Calculated properties

At the HSE06 level, Ca$_2$MoN$_4$Sr (Pmn2$_1$) (at 2 GPa) shows a theoretical minimum direct band gap of 3.776 eV. At the DD-RSH-CAM level, C$_7$H$_7$NO$_2$S$_4$ (P2$_1$/c) (at 2 GPa) shows a theoretical minimum direct band gap of 3.116 eV. According to HSE06, Hg$_3$MgS$_4$ (R3m) (under uniaxial strain of +1% in the [1$\bar{1}$00] direction) has a theoretical minimum direct band gap of 0.944 eV, an E$_{strain}$ of 0.400 meV atom⁻¹ and a uniaxial stress (tension positive) of 0.531 GPa. According to DD-RSH-CAM, Sr2HfPtO6 (Fm-3m) (at 5 GPa) has a theoretical minimum direct band gap of 5.009 eV and a median energy of optical excitations of 10.68 eV. According to r2SCANh, HgZn3Se2Te2 (Pmm2) has a theoretical minimum direct band gap of 1.293 eV. According to GW (G₀W₀@HSE06), Li2HgGeS2Se2 (Fmm2) (+2% biaxial strain in the (001) plane, other dimensions held) has a theoretical minimum direct band gap of 2.654 eV. In the lab, unstrained SiO2 (P42/mnm) shows an optical gap of 8.75 eV (single crystal, 290 K, optical absorption threshold). At the HSE06 level, coesite (silica) (+1.6% (010) biaxial strain) shows a theoretical minimum direct band gap of 7.656 eV, an E$_{strain}$ of 4.559 meV atom⁻¹ and an average in-plane stress (tensile positive) of 4.018 GPa. At the LDA level, AsF$_5$H$_2$Te (P2$_1$) (remark: doubtful: the cells may differ in a second way, such as a distortion that only some of them made, so their differences needn't come from the stated change) shows a theoretical minimum direct band gap of 2.451 eV. At the HSE06 level, Li$_2$ScTe$_4$Y (P2/m) shows a theoretical minimum direct band gap of 1.286 eV. According to HSEsol, Ga2Si2Se7 (C2/m) has a theoretical minimum direct band gap of 0.892 eV and a hole eff. mass (directional harmonic avg.) of 0.804 m₀. According to evGW0@PBEsol, Li2CdGeSe3Te (Cm) has a theoretical minimum direct band gap of 2.192 eV. According to r2SCAN+D3(BJ), C$_{10}$H$_8$N$_2$ (P2$_1$/c) (under uniaxial strain of +3% in the [001] direction) has a theoretical minimum direct band gap of 3.349 eV. According to r²SCAN, La$_4$O$_4$S$_3$Se (Cm) has a theoretical minimum direct band gap of 2.127 eV. According to HSE06, As$_4$Ga$_5$InP$_2$ (Pm) (+1.2% (001) biaxial strain) has a theoretical minimum direct band gap of 1.190 eV, a hole eff. mass (directional harmonic avg.) of 0.157 m₀, an E$_{strain}$ of 3.393 meV atom⁻¹ and an average in-plane stress (tensile positive) of 1.935 GPa. According to PBEsol, Sr3CaZr4O12 (P-42m) has a theoretical minimum direct band gap of 3.734 eV. At the DD-RSH-CAM level, InNbO$_4$ (indium niobate) (P2/c) (+1% (001) biaxial strain) shows a theoretical minimum direct band gap of 5.982 eV.